DFT (PBEsol) predicts that Cu3Au-type TaIr3 has a volume of 14.6 Å3/atom. In experiments on it, the volume is 14.67 Å³/atom (diffraction). r2SCAN meta-GGA gives monoclinic HgZn4SeTe4 (space group Cm) (under 3 GPa) a volume of 27.0 Å3/atom. r2SCAN meta-GGA predicts that Ga3Al2As5 (space group I-4m2) (+3% uniaxial strain along [100]) has a volume of 23.2 Å3/atom. SevenNet-0 (machine-learned potential) predicts that tetragonal BaMnAs (space group P4/nmm) (remark: doubtful: it relaxed to a cell whose proportions differ from the given one's by over 8%) has a volume of 30.9 Å3/atom. CHGNet 0.3.0 (machine-learned potential) predicts that Co (space group Fm-3m) has a volume of 10.8 Å3/atom. In the lab, Co (Fm-3m) shows a volume of 11.13 Å³/atom (diffraction). PET-OMat-S (machine-learned potential) gives hexagonal IrCu11 (space group P-62m) ((11-20) biaxial strain, ε = -1.5%) a volume of 12.0 Å3/atom. r²SCAN+rVV10 gives cubic VCu3 (space group Fm-3m) a volume of 11.8 Å3/atom. PET-OMat-S (machine-learned potential) gives rhombohedral MnFe (space group R-3m) a volume of 11.1 Å3/atom. r²SCAN+D3(BJ) predicts that β-ZrSi (space group Cmcm) has a volume of 17.4 Å3/atom. When ZrSi (Cmcm) is measured, the volume is 17.49 Å³/atom (diffraction). PET-OMat-S (machine-learned potential) gives In5AsAlP7 (space group R3m) (-2% biaxial strain in the (0001) plane) a volume of 24.4 Å3/atom. GFN1-xTB (tight binding) gives BAl3P2As2 (space group Cmm2) a volume of 19.1 Å3/atom. HSE06+D3 gives monoclinic hafnium trisulfide (space group P21/m) ([100] axis strained uniaxially by -1.5%) a volume of 20.3 Å3/atom. rVV10 predicts that monoclinic C4OS5 (space group Pc) has a volume of 17.9 Å3/atom. In experiments on it, the volume is 18.66 Å³/atom (294 K, diffraction). DFT (PBEsol) predicts that rhombohedral PbHfS3 (space group R-3) has a volume of 24.4 Å3/atom. When PbHfS3 (Pnma) is measured, the volume is 23.40 Å³/atom (diffraction). PET-OMat-S (machine-learned potential) predicts that tetragonal TiFe3Al2 (space group P4/mmm) has a volume of 12.3 Å3/atom. PET-OMat-S (machine-learned potential) gives tetragonal Cd2PbSiSb4 (space group I-42m) a volume of 34.5 Å3/atom.